DFT results

Crystal & Space group & Case & Functional & Remark & Result & lab value \\
\hline
Ga16BiAs15 & No. 115 & - & r2SCANh & - & cell volume per atom 23.1 Å³/atom & - \\
Ca2MgWO6 & R3 & - & HSE06 & - & calculated minimum direct band gap 4.97 eV; crystallographic density D_x 5.45 g/cm³; energy above the convex hull of competing phases 21 meV/atom & - \\
WSi2N4 & No. 187 & - & HSE06 & - & calculated minimum direct band gap 2.91 eV; calculated fundamental gap including spin–orbit effects 2.54 eV & - \\
KBaBi(BO3)2 & No. 12 & - & r2SCAN+rVV10 & - & formation energy from the elements -2.44 eV atom⁻¹ & - \\
BaNiO3 & R-3m & - & r2SCAN+U & the magnetic order is undecided & net magnetization 0.00 μ_B/atom & - \\
RbKHfO2(O2) & Pca21 & - & r2SCAN & - & net magnetization 0.00 μ_B/atom & - \\
SrAl2C2 & Fddd & - & r2SCAN & - & formation energy from the elements -0.24 eV atom⁻¹ & - \\
Li4Pt7As6(211) surface & No. 229 & - & r2SCAN & - & specific surface energy 0.80 J m⁻² & - \\
ordered K0.875Na0.125(110) surface & No. 225 & - & r2SCAN & - & specific surface energy 0.14 J m⁻² & - \\
Ag2PbZnS4 & No. 82 & - & r2SCAN+rVV10 & - & bulk modulus 60 GPa & - \\
MgThN2 & No. 166 & - & r2SCAN+rVV10 & - & cell volume per atom 14.7 Å³/atom & - \\
Fe2Pt & P4/mmm & - & r2SCAN & - & site magnetic moment (max.) 3.21 Bohr magnetons; J_s 1.86 T; absolute DOS spin polarization at E_F 64 %; energy gain of the FM state over the most stable alternative spin configuration 8 meV per magnetic atom & - \\
Ni3PdSe2 & No. 51 & - & r2SCAN & - & crystallographic density D_x 8.58 g/cm³; energy above the convex hull of competing phases 208 meV/atom; E_coh 3.90 eV atom⁻¹; density of states at the Fermi energy 0.76 per eV per atom & - \\
K2Rh3Te6 & No. 12 & - & r2SCAN+rVV10 & - & crystallographic density D_x 5.86 g/cm³; energy above the convex hull of competing phases 53 meV/atom; E_coh 3.75 eV atom⁻¹; density of states at the Fermi energy 0.32 per eV per atom & - \\
Hf3Mo9N16 & No. 10 & - & r2SCAN & - & cell volume per atom 11.1 Å³/atom & - \\
ordered Mg0.25Cd0.75O & No. 166 & - & r2SCAN & - & elastic shear modulus 62 GPa; E-modulus 164 GPa & - \\
Rh4AgIn5 & No. 83 & - & r2SCAN+rVV10 & - & crystallographic density D_x 10.74 g/cm³; energy above the convex hull of competing phases 49 meV/atom; E_coh 4.38 eV atom⁻¹; density of states at the Fermi energy 0.41 per eV per atom & - \\
hexagonal YGaO3 & No. 185 & - & an optimally tuned hybrid (PBE-based, with a spin-orbit correction) & - & calculated E_g^dir − E_g (optimally tuned hybrid) 0.03 eV & - \\
Ti5Si3 & P63/mcm & - & r2SCAN & - & cell volume per atom 15.3 Å³/atom & volume 15.57 Å³/atom (diffraction) \\
ScInHfO5(101) surface & No. 62 & - & r2SCAN & - & specific surface energy 0.85 J m⁻² & - \\
KAl3O5 & P212121 & - & r2SCAN & - & cell volume per atom 13.2 Å³/atom & - \\
YHfTaO6 & P212121 & - & HSE06 & - & static dielectric constant κ 24.0 & - \\
Sc2Te3 (scandium(III) telluride) & No. 166 & - & r2SCAN+D4 & - & crystallographic density D_x 5.19 g/cm³; energy above the convex hull of competing phases 58 meV/atom & Sc2Te3 (phase not stated): density 5.29 g/cm³ \\
Sr2Pr2O5 & No. 166 & elements: metals & r2SCAN & - & formation energy E_f of the most favorable swap defect between two different elements 0.51 eV & - \\